orthorhombic SiSe [Cmc2_1, No. 36] by Boltzmann equation in r2SCAN+D4 => Wigner coherence term as a fraction of the total lattice thermal conductivity at 300 K (r2SCAN, Boltzmann transport) 0.66 %, direction-averaged lattice thermal conductivity κL at 300 K from dispersion-corrected r2SCAN 10.1 W/(m K), mean phonon Γ/ω at 300 K (r2SCAN BTE) 1.46 %, lattice contribution to the thermal conductivity along the least conducting axis at 300 K, calculated by solving the BTE with the r²SCAN functional 1.16 W/(m K), κL anisotropy (max/min) at 300 K from the r²SCAN phonon BTE 13.12
hexagonal MoTe2 [P6_3/mmc, No. 194] by Boltzmann equation in r2SCAN+rVV10 (remark: relaxed again to a volume 12% larger than its try's) => Wigner coherence term as a fraction of the total lattice thermal conductivity at 300 K (r2SCAN, Boltzmann transport) 0.13 %, κL anisotropy (max/min) at 300 K from the r²SCAN phonon BTE 10.80, lattice thermal conductivity along the least conductive direction at 300 K (dispersion-corrected r2SCAN) 2.423 W/(m K), mean phonon Γ/ω (r2SCAN+vdW, 300 K) 0.4 %, directionally averaged lattice thermal conductivity κL at 300 K from the r2SCAN phonon BTE 18.25 W/(m K); vs experiment: thermal conductivity 19 W/(m K) (single crystal, in the basal plane, 300 K, beam-offset TDTR)
rhombohedral Ga2Mg3S6 [R3, No. 146] by Boltzmann equation in r2SCAN => Wigner coherence term as a fraction of the total lattice thermal conductivity at 300 K (r2SCAN, Boltzmann transport) 2.41 %, κL anisotropy (max/min) at 300 K from the r²SCAN phonon BTE 1.01, lattice contribution to the thermal conductivity along the least conducting axis at 300 K, calculated by solving the BTE with the r²SCAN functional 6.16 W/(m K), mean phonon Γ/ω at 300 K (r2SCAN BTE) 1.35 %, κl,avg at T = 300 K (r²SCAN) 6.2 W/(m K)
orthorhombic SrN6 [Fddd, No. 70] by Boltzmann equation in r2SCAN => Wigner coherence term as a fraction of the total lattice thermal conductivity at 300 K (r2SCAN, Boltzmann transport) 25.10 %, lattice thermal conductivity anisotropy κ_max/κ_min at 300 K (r2SCAN) 1.51, lattice thermal conductivity along the least conductive direction at 300 K (r2SCAN) 1.24 W/(m K), average frequency-normalised phonon broadening at 300 K at the r2SCAN level 7.7 %, directionally averaged lattice thermal conductivity κL at 300 K from the r2SCAN phonon BTE 1.57 W/(m K)
monoclinic GaBeCuSe3 [Cm, No. 8] by Boltzmann equation in r2SCAN => Wigner coherence term as a fraction of the total lattice thermal conductivity at 300 K (r2SCAN, Boltzmann transport) 0.66 %, κL anisotropy (max/min) at 300 K from the r²SCAN phonon BTE 1.33, lattice contribution to the thermal conductivity along the least conducting axis at 300 K, calculated by solving the BTE with the r²SCAN functional 9.16 W/(m K), mean phonon Γ/ω at 300 K (r2SCAN BTE) 1.25 %, κl,avg at T = 300 K (r²SCAN) 10.59 W/(m K)
tetragonal PbBe2SiAs4 [I-4, No. 82] by Boltzmann equation in r2SCAN => Wigner coherence term as a fraction of the total lattice thermal conductivity at 300 K (r2SCAN, Boltzmann transport) 0.17 %, average frequency-normalised phonon broadening at 300 K at the r2SCAN level 0.4 %
defect chalcopyrite In2CdTe4 by Boltzmann equation in r2SCAN+rVV10 => Wigner coherence term as a fraction of the total lattice thermal conductivity at 300 K (r2SCAN, Boltzmann transport) 1.68 %, κL anisotropy (max/min) at 300 K from the r²SCAN phonon BTE 1.09, lattice contribution to the thermal conductivity along the least conducting axis at 300 K, calculated by solving the BTE with the r²SCAN functional 2.59 W/(m K), mean phonon Γ/ω at 300 K (r2SCAN BTE) 1.18 %, directionally averaged lattice thermal conductivity κL at 300 K from the r2SCAN phonon BTE 2.67 W/(m K); vs experiment: thermal conductivity 1.2 W/(m K) (300 K)
tetragonal BeZn3O4 [I-42m, No. 121] by Boltzmann equation in r2SCAN => Wigner coherence term as a fraction of the total lattice thermal conductivity at 300 K (r2SCAN, Boltzmann transport) 0.89 %, κL anisotropy (max/min) at 300 K from the r²SCAN phonon BTE 1.10, lattice contribution to the thermal conductivity along the least conducting axis at 300 K, calculated by solving the BTE with the r²SCAN functional 21.62 W/(m K), mean phonon Γ/ω at 300 K (r2SCAN BTE) 0.90 %, κl,avg at T = 300 K (r²SCAN) 22.99 W/(m K)
zircon-type ZrSiO4 by Boltzmann equation in r2SCAN => Wigner coherence term as a fraction of the total lattice thermal conductivity at 300 K (r2SCAN, Boltzmann transport) 1.66 %, lattice thermal conductivity anisotropy κ_max/κ_min at 300 K (r2SCAN) 1.2, lattice thermal conductivity along the least conductive direction at 300 K (r2SCAN) 20.2 W/(m K), average frequency-normalised phonon broadening at 300 K at the r2SCAN level 0.9 %, directionally averaged lattice thermal conductivity κL at 300 K from the r2SCAN phonon BTE 21.52 W/(m K); vs experiment: thermal conductivity 5 W/(m K) (zircon, ceramic)
tetragonal Ga2GeS [I-42d, No. 122] by Boltzmann equation in r2SCAN+rVV10 => Wigner coherence term as a fraction of the total lattice thermal conductivity at 300 K (r2SCAN, Boltzmann transport) 2.00 %, κL anisotropy (max/min) at 300 K from the r²SCAN phonon BTE 1.01, lattice contribution to the thermal conductivity along the least conducting axis at 300 K, calculated by solving the BTE with the r²SCAN functional 10.68 W/(m K), mean phonon Γ/ω at 300 K (r2SCAN BTE) 1.50 %, directionally averaged lattice thermal conductivity κL at 300 K from the r2SCAN phonon BTE 10.77 W/(m K)
orthorhombic Mg2BaO3 [Immm, No. 71] by Boltzmann equation in r2SCAN => Wigner coherence term as a fraction of the total lattice thermal conductivity at 300 K (r2SCAN, Boltzmann transport) 4.06 %, κL anisotropy (max/min) at 300 K from the r²SCAN phonon BTE 1.41, lattice thermal conductivity along the least conductive direction at 300 K (r2SCAN) 7.90 W/(m K), mean phonon Γ/ω at 300 K (r2SCAN BTE) 1.84 %, directionally averaged lattice thermal conductivity κL at 300 K from the r2SCAN phonon BTE 9.53 W/(m K)
monoclinic AlRb3O3 [C2/m, No. 12] by Boltzmann equation in r2SCAN => Wigner coherence term as a fraction of the total lattice thermal conductivity at 300 K (r2SCAN, Boltzmann transport) 25.00 %, κL anisotropy (max/min) at 300 K from the r²SCAN phonon BTE 1.69, lattice contribution to the thermal conductivity along the least conducting axis at 300 K, calculated by solving the BTE with the r²SCAN functional 0.82 W/(m K), mean phonon Γ/ω at 300 K (r2SCAN BTE) 6.00 %, κl,avg at T = 300 K (r²SCAN) 1.04 W/(m K)
Na2PdC2 [P-3m1] by Boltzmann equation in r2SCAN+rVV10 => Wigner coherence term as a fraction of the total lattice thermal conductivity at 300 K (r2SCAN, Boltzmann transport) 5.06 %, κL anisotropy (max/min) at 300 K from the r²SCAN phonon BTE 5.62, lattice contribution to the thermal conductivity along the least conducting axis at 300 K, calculated by solving the BTE with the r²SCAN functional 2.17 W/(m K), mean phonon Γ/ω at 300 K (r2SCAN BTE) 4.45 %, direction-averaged lattice thermal conductivity κL at 300 K from dispersion-corrected r2SCAN 5.5 W/(m K)
RhSb2 [P21/c] by Boltzmann equation in r2SCAN => Wigner coherence term as a fraction of the total lattice thermal conductivity at 300 K (r2SCAN, Boltzmann transport) 0.65 %, κL anisotropy (max/min) at 300 K from the r²SCAN phonon BTE 1.44, lattice contribution to the thermal conductivity along the least conducting axis at 300 K, calculated by solving the BTE with the r²SCAN functional 12.38 W/(m K), mean phonon Γ/ω at 300 K (r2SCAN BTE) 0.32 %, κl,avg at T = 300 K (r²SCAN) 16.0 W/(m K)
K2NiF4-type SnBa2O4 by Boltzmann equation in r2SCAN => Wigner coherence term as a fraction of the total lattice thermal conductivity at 300 K (r2SCAN, Boltzmann transport) 3.51 %, κL anisotropy (max/min) at 300 K from the r²SCAN phonon BTE 1.33, lattice contribution to the thermal conductivity along the least conducting axis at 300 K, calculated by solving the BTE with the r²SCAN functional 4.99 W/(m K), mean phonon Γ/ω at 300 K (r2SCAN BTE) 2.33 %, κl,avg at T = 300 K (r²SCAN) 6.09 W/(m K)
orthorhombic Sn2Al2S5 [Pna2_1, No. 33] by Boltzmann equation in r2SCAN => Wigner coherence term as a fraction of the total lattice thermal conductivity at 300 K (r2SCAN, Boltzmann transport) 15.91 %, lattice thermal conductivity anisotropy κ_max/κ_min at 300 K (r2SCAN) 1.28, lattice thermal conductivity along the least conductive direction at 300 K (r2SCAN) 1.33 W/(m K), average frequency-normalised phonon broadening at 300 K at the r2SCAN level 2.6 %, directionally averaged lattice thermal conductivity κL at 300 K from the r2SCAN phonon BTE 1.48 W/(m K)
AgAl5Te8 [P-42m] by Boltzmann equation in r2SCAN+rVV10 => Wigner coherence term as a fraction of the total lattice thermal conductivity at 300 K (r2SCAN, Boltzmann transport) 3.63 %, κL anisotropy (max/min) at 300 K from the r²SCAN phonon BTE 3.21, lattice contribution to the thermal conductivity along the least conducting axis at 300 K, calculated by solving the BTE with the r²SCAN functional 1.10 W/(m K), mean phonon Γ/ω at 300 K (r2SCAN BTE) 1.15 %, directionally averaged lattice thermal conductivity κL at 300 K from the r2SCAN phonon BTE 2.71 W/(m K)
wurtzite GaP by Boltzmann equation in r2SCAN => Wigner coherence term as a fraction of the total lattice thermal conductivity at 300 K (r2SCAN, Boltzmann transport) 0.04 %, κL anisotropy (max/min) at 300 K from the r²SCAN phonon BTE 1.07, lattice contribution to the thermal conductivity along the least conducting axis at 300 K, calculated by solving the BTE with the r²SCAN functional 103.23 W/(m K), mean phonon Γ/ω at 300 K (r2SCAN BTE) 0.58 %, directionally averaged lattice thermal conductivity κL at 300 K from the r2SCAN phonon BTE 108.38 W/(m K), r2SCAN orientationally averaged lattice thermal conductivity κ_lat for 20 nm grains at 300 K 7.74 W/(m K); vs experiment: GaP (F-43m): thermal conductivity 77 W/(m K) (300 K, handbook value)
monoclinic Mo2ZrO8 [C2/c, No. 15] by Boltzmann equation in r2SCAN => Wigner coherence term as a fraction of the total lattice thermal conductivity at 300 K (r2SCAN, Boltzmann transport) 20.91 %, κL anisotropy (max/min) at 300 K from the r²SCAN phonon BTE 1.38, lattice contribution to the thermal conductivity along the least conducting axis at 300 K, calculated by solving the BTE with the r²SCAN functional 1.91 W/(m K), mean phonon Γ/ω at 300 K (r2SCAN BTE) 2.89 %, κl,avg at T = 300 K (r²SCAN) 2.29 W/(m K)
tetragonal Zn2TeSe [I-42d, No. 122] by Boltzmann equation in r2SCAN => Wigner coherence term as a fraction of the total lattice thermal conductivity at 300 K (r2SCAN, Boltzmann transport) 1.60 %, κL anisotropy (max/min) at 300 K from the r²SCAN phonon BTE 1.02, lattice contribution to the thermal conductivity along the least conducting axis at 300 K, calculated by solving the BTE with the r²SCAN functional 11.03 W/(m K), mean phonon Γ/ω at 300 K (r2SCAN BTE) 0.92 %, directionally averaged lattice thermal conductivity κL at 300 K from the r2SCAN phonon BTE 11.16 W/(m K)
Y6WO12 [R-3] by Boltzmann equation in r2SCAN => Wigner coherence term as a fraction of the total lattice thermal conductivity at 300 K (r2SCAN, Boltzmann transport) 11.80 %, κL anisotropy (max/min) at 300 K from the r²SCAN phonon BTE 1.32, lattice contribution to the thermal conductivity along the least conducting axis at 300 K, calculated by solving the BTE with the r²SCAN functional 4.09 W/(m K), mean phonon Γ/ω at 300 K (r2SCAN BTE) 2.47 %, κl,avg at T = 300 K (r²SCAN) 4.53 W/(m K)
rocksalt MgS by Boltzmann equation in r2SCAN+rVV10 => Wigner coherence term as a fraction of the total lattice thermal conductivity at 300 K (r2SCAN, Boltzmann transport) 0.98 %, κL anisotropy (max/min) at 300 K from the r²SCAN phonon BTE 1.00, lattice contribution to the thermal conductivity along the least conducting axis at 300 K, calculated by solving the BTE with the r²SCAN functional 19.05 W/(m K), mean phonon Γ/ω at 300 K (r2SCAN BTE) 1.21 %, directionally averaged lattice thermal conductivity κL at 300 K from the r2SCAN phonon BTE 19.05 W/(m K)
GaAlSb2 [R3m] by Boltzmann equation in r2SCAN => Wigner coherence term as a fraction of the total lattice thermal conductivity at 300 K (r2SCAN, Boltzmann transport) 0.12 %, κL anisotropy (max/min) at 300 K from the r²SCAN phonon BTE 1.09, lattice contribution to the thermal conductivity along the least conducting axis at 300 K, calculated by solving the BTE with the r²SCAN functional 38.71 W/(m K), average frequency-normalised phonon broadening at 300 K at the r2SCAN level 0.4 %, directionally averaged lattice thermal conductivity κL at 300 K from the r2SCAN phonon BTE 41.05 W/(m K)
zincblende GeSi [F-43m, No. 216] by Boltzmann equation in r2SCAN+rVV10 => Wigner coherence term as a fraction of the total lattice thermal conductivity at 300 K (r2SCAN, Boltzmann transport) 0.00 %, κL anisotropy (max/min) at 300 K from the r²SCAN phonon BTE 1.00, lattice contribution to the thermal conductivity along the least conducting axis at 300 K, calculated by solving the BTE with the r²SCAN functional 136.73 W/(m K), mean phonon Γ/ω at 300 K (r2SCAN BTE) 0.20 %, direction-averaged lattice thermal conductivity κL at 300 K from dispersion-corrected r2SCAN 136.73 W/(m K)